Simulation summary

FePtO4 (Cmmm, no. 65) | r2SCAN+U | average volume of iron atoms by Bader partitioning 7.5 Å³ | average volume of platinum atoms by Bader partitioning 11.8 Å³ | average volume of oxygen atoms by Bader partitioning 11.3 Å³
PbCrO4 (lead chromate) (Pnma, no. 62) | r²SCAN | Pb 6s orbital occupancy per atom 1.9 | centre of gravity of the occupied Pb 6s states with respect to the top of the valence band -5.21 eV | Pb 6p orbital occupancy per atom 0.7 | centre of gravity of the occupied Pb 6p states with respect to the top of the valence band -3.51 eV | Cr 3d orbital occupancy per atom 3.9 | centre of gravity of the occupied Cr 3d states with respect to the top of the valence band -3.98 eV
Li2WSi2O7 (P-1, no. 2) | r2SCAN+U | absolute value of the spin moment μS at the W site (SOC included) 0.91 μ_B
LaPt2P2 (P4/nmm, no. 129) | r²SCAN | V/N 18.0 Å^3/atom
Ni7Sn2GeAs2 (I4/mmm, no. 139) | r²SCAN | Ge 4s orbital occupancy per atom 1.5 | EF-referenced center of mass of the occupied Ge 4s partial DOS -10.05 eV | Ge 4p orbital occupancy per atom 3.1 | EF-referenced center of mass of the occupied Ge 4p partial DOS -4.95 eV | As 4s orbital occupancy per atom 1.7 | EF-referenced center of mass of the occupied As 4s partial DOS -11.56 eV
C13H9CdNO4 (C2/c) | r2SCAN+rVV10 | average volume of nitrogen atoms by Bader partitioning 12.5 Å³ | average volume of hydrogen atoms by Bader partitioning 6.4 Å³ | average volume of cadmium atoms by Bader partitioning 14.9 Å³ | average volume of carbon atoms by Bader partitioning 10.1 Å³ | average volume of oxygen atoms by Bader partitioning 16.1 Å³
In3Sn (Fm-3m, no. 225), 119Sn Mössbauer spectrum | r²SCAN | Sn Mössbauer isomer shift with respect to CaSnO3 or SnO2 2.83 mm/s | electric quadrupole splitting at the tin nucleus 0.00 mm/s
Cs2KLaCl6 (P21/c) | r2SCAN+rVV10 | K quadrupolar coupling magnitude 0.500 MHz | highest K NQR frequency 0.263 MHz | main component Vzz of the EFG tensor at La 1.07 ×10²¹ V/m² | EFG asymmetry parameter η at the La site 0.34 | La quadrupolar coupling magnitude 5.35 MHz | highest La NQR frequency 1.13 MHz
KZnBe3F9 (P-6c2, no. 188) | HSE | theoretical smallest direct gap 8.82 eV | theoretical band gap in the presence of spin-orbit coupling 8.78 eV
RaLaCuO2(BO3) (P4bm, no. 100) | r2SCAN shifted to the HSE06 gap | threshold energy for direct absorption of 1 per micrometer 3.36 eV | theoretical absorption onset energy minus bandgap 0.68 eV | threshold energy for direct absorption of 10 per micrometer 3.39 eV | optical absorption coefficient for vertical transitions at a wavelength of 589 nm 0.00 per μm | ideal solar cell efficiency for a 0.5 μm thick absorber with direct absorption only 1.5 %
LuCu6O8Br (Fm-3m, no. 225) | r²SCAN | density of states at the Fermi level 0.12 per eV per atom
KCaErCl6 (P-31c, no. 163) | HSE (remark: 4f levels left out) | theoretical Eg 6.93 eV
Ag3Bi3AlS8 (R-3m, no. 166) | r²SCAN | average volume of silver atoms by Bader partitioning 18.2 Å³ | average volume of bismuth atoms by Bader partitioning 21.8 Å³ | average volume of aluminum atoms by Bader partitioning 5.0 Å³ | average volume of sulfur atoms by Bader partitioning 25.7 Å³
K2MgI4 (P2_1/m, no. 11) | r2SCAN+rVV10 | mean net atomic charge of K from Bader analysis 0.85 e | mean net atomic charge of Mg from Bader analysis 1.65 e | mean net atomic charge of I from Bader analysis -0.83 e
Pt2Ag (P-3m1, no. 164) | r²SCAN | bulk elastic modulus 207 GPa
IrO(PO4) (C2/c, no. 15) | r²SCAN | resistivity–mean free path product along the worst axis 84.4 ×10⁻¹⁶ Ω m² | spin polarisation of the current -19 %
stannite CFTS | r²SCAN | hull distance 21 meV per atom | cohesive energy per atom 3.92 eV atom⁻¹ | crystal density 4.53 g/cm^3 | SOC-corrected formation energy -0.474 eV atom⁻¹ [measured: density 4.4 g/cm³ (stannite), formation enthalpy -417.3 kJ/mol (298.15 K, calorimetry of reaction from binary sulfides)]
Ba5Sr4Ca4 (Cm, no. 8) | r²SCAN | formation energy from the elements 0.00 eV atom⁻¹
Cu2VTe3 (C2/m) | r²SCAN | dNN(Cu–Te) 2.51 angstrom | dNN(V–Te) 2.67 angstrom
MnCuAu4 (P4/mmm, no. 123) | r²SCAN | free-carrier plasma frequency 5.92 eV | Fermi velocity vF (rms) 8.47 ×10⁵ m/s | λ × ρ0 12.4 ×10⁻¹⁶ Ω m² | lowest plasma frequency ωp 5.09 eV | highest plasma frequency ωp in any direction 6.29 eV | ρ × λ (best axis) 11.0 ×10⁻¹⁶ Ω m²
LaPd15Bi4 (P4/mmm, no. 123) | r²SCAN | Fermi-level DOS projected onto La 5d orbitals (per eV per La atom) 0.23 | Fermi-level DOS projected onto La 4f orbitals (per eV per La atom) 0.031 | Fermi-level DOS projected onto Pd 4d orbitals (per eV per Pd atom) 0.38 | Fermi-level DOS projected onto Bi 6s orbitals (per eV per Bi atom) 0.044 | Fermi-level DOS projected onto Bi 6p orbitals (per eV per Bi atom) 0.79
CaSnS2 (P21/c) | r²SCAN | mean net atomic charge of Ca from Bader analysis 1.55 e | mean net atomic charge of Sn from Bader analysis 1.00 e | mean net atomic charge of S from Bader analysis -1.28 e
Sc2AgAl2 (P4/mbm, no. 127) | r²SCAN | bulk elastic modulus 84 GPa
Cr2Al (I4/mmm, no. 139) | r²SCAN | ε″ (interband, 0.5 eV) 22 | ε″ (interband, 0.75 eV) 19 | ε″ (interband, 1 eV) 19 | ε″ (interband, 1.25 eV) 27 | ε″ (interband, 1.5 eV) 27 | ε″ (interband, 2 eV) 22
Hf4AuGaN2 (P-6m2, no. 187) | r²SCAN | Fermi-level DOS projected onto Hf 5d orbitals (per eV per Hf atom) 0.47 | Fermi-level DOS projected onto Au 5d orbitals (per eV per Au atom) 0.11 | Fermi-level DOS projected onto Ga 4s orbitals (per eV per Ga atom) 0.012 | Fermi-level DOS projected onto Ga 4p orbitals (per eV per Ga atom) 0.13 | Fermi-level DOS projected onto N 2p orbitals (per eV per N atom) 0.060
Hf4Ru3Pd (Pmmm, no. 47) | r²SCAN | V/N 17.1 Å^3/atom
PaRuPt2 (P4/mmm, no. 123) | r²SCAN | λ_dip (reflectance) 600 nm | reflectance at the dip minimum 46 %
Ba2IrAl2 (R-3m) | r²SCAN | resistivity–mean free path product along the worst axis 356 ×10⁻¹⁶ Ω m²
Sr2Pd2Au (Immm) | r²SCAN | ε1 at 633 nm -3.0 | optical dielectric constant (imaginary part, 633 nm) 12
TiIn (P4/mmm) | r²SCAN | average volume of titanium atoms by Bader partitioning 14.1 Å³ | average volume of indium atoms by Bader partitioning 24.6 Å³
Ca4TlPb3 (P4/mmm) | r²SCAN | reflectivity (450 nm) 36 % | reflectivity (550 nm) 66 % | reflectivity (633 nm) 80 % | reflectivity (650 nm) 82 %
CsAgZrSeS2 (P2_1/m, no. 11) | r2SCAN+rVV10 | conduction-band density-of-states effective mass 1.3 m0 | effective conduction band density of states (300 K) 3.7e+19 cm⁻³ | splitting between the lowest and second-lowest conduction bands 0.15 eV | hole eff. mass 0.78 m0 | DOS effective mass m*_DOS (holes) 1.6 m0 | hole effective density of states (Nv) at 300 K 5e+19 cm⁻³